Simulation summary

We ran SevenNet-l3i5 (machine-learned potential) on Sn3NO4F3 in R3 and found that its min. optical phonon freq. at Γ (imag. as negative) is 50.94 1/cm.

When 2H-zinc monoselenide is calculated with evGW0@r2SCAN, the theoretical electronic band gap is 2.8 eV. Measurements on ZnSe (P63mc) find a band gap of 2.8 eV (wurtzite, 0 K, direct).

We ran MS-B86bl on SrCr2Sb2 (strontium chromium antimonide) in P-3m1, #164 and found that its net spin moment is 1.6 Bohr magnetons per atom.

When SnPbGe4 (tin lead germanide) in Imm2, #44 (+4.5% shear strain between [010] and [100]) is calculated with r2SCAN meta-GGA, the avg. NN distance r_NN is 2.548 Å, the minimum first-shell distance around Sn is 2.657 Å and the distance from Sn to its farthest first-shell neighbor is 2.856 Å.

When ZrHfGe2Sb2 in P4mm, #99 is calculated with BEEF-vdW, the volume per atom is 21 A^3/atom.

We ran PET-OMAD-S (machine-learned potential) on KNaCdTe2 (potassium sodium cadmium telluride) in I-4m2, #119 and found that its bulk modulus is 18 GPa.

When Mg2Zn3Te5 (magnesium zinc telluride) in I4/mmm, #139 is calculated with HSE06 hybrid DFT (remark: doubtful: it includes the strain energy of another functional's geometry), the ΔE_f is -0.5 eV atom⁻¹.

When GaAlNAs in Pmn2_1, #31 is calculated with vdW-DF3-opt2, the DOS near E_F (about ±0.4 eV) is 0.077 states/eV per atom.

We ran Stillinger-Weber (force field) on Zn3HgSe4 in Cm and found that its volume per atom is 24 A^3/atom.

We ran rVV10 on Au4H4Se3S in Cm, #8 and found that its ΔE_f is 0.0 eV atom⁻¹.

We ran MS-B86bl on RhCuTe4 (rhodium copper telluride) in P2/m, #10 (+1.6% uniaxial strain along [100]) and found that its DOS near E_F (about ±0.2 eV) is 0.319 states/eV per atom.

When MgZn3S2Se2 in R3m, #160 is calculated with r2SCAN meta-GGA, the volume per atom is 22 A^3/atom.

We ran DFT-LDA on PNS in I212121 and found that its ΔE_f is -0.3 eV atom⁻¹.

When magnesium polonide in F-43m, #216 is calculated with HSE06 hybrid DFT, the CBM effective mass is 0.11 m₀.

We ran MACE-MPA-0+D3(BJ) (machine-learned potential) on InGa5B2Sb8 in R3m, #160 (-3% uniaxial strain along [11-20]) and found that its min. optical phonon freq. at Γ (imag. as negative) is 19.97 1/cm.

When KScSe2 (potassium scandium selenide) in R-3m, #166 is calculated with r2SCAN meta-GGA, the lattice parameter a is 3.995 Å, the c-axis lattice parameter is 22.67 Å, the mass density is 3.848 g cm⁻³, the avg. NN distance r_NN is 2.870 Å and the average bond length from Se to its 3 closest atoms is 2.741 Å.

We ran BLYP on ditantalum pentoxide in C2/m, #12 and found that its theoretical electronic band gap is 3.0 eV. In experiments on Ta2O5 (phase not stated), the band gap is 3.9 eV.

When intermetallic Ta2Pt in P4/nmm, #129 is calculated with r2SCAN meta-GGA, the lattice parameter a is 3.358 Å, the c-axis lattice parameter is 9.124 Å, the mass density is 17.98 g cm⁻³, the avg. NN distance r_NN is 2.737 Å and the average bond length from Ta to its 14 closest atoms is 3.022 Å.

When Rh3AsP in I2_12_12_1, #24 is calculated with r2SCAN meta-GGA (remark: doubtful: the cell and its end members may not have kept one structure), the enthalpy of mixing ΔH_mix from the P-4m2 end members Rh3P2 and Rh3As2 is 1.934 meV/atom.

When intermetallic LaAuZnGa2 in I-4m2, #119 is calculated with HSE06 hybrid DFT, the bulk modulus is 87 GPa.

When orthorhombic nickel monosilicide in Pnma, #62 (-3% uniaxial strain along [001]) is calculated with r2SCAN meta-GGA, the volume per atom is 12 A^3/atom. In the lab, unstrained NiSi (Pnma) shows a volume of 12.15 Å³/atom (diffraction).

When calcium fluorotitanate in Fm-3m, #225 is calculated with DD-r2SCANH, the theoretical minimum direct energy gap is 11.24 eV.

We ran r2SCAN meta-GGA on orthorhombic iridium monosilicide and found that its ΔE_f is -0.7 eV atom⁻¹. In the lab, it shows a formation enthalpy of -134 kJ/mol (298 K).

When indium orthovanadate-V (+1.5% biaxial strain in the (100) plane, other dimensions held) is calculated with r2SCAN meta-GGA, the static relative permittivity is 31.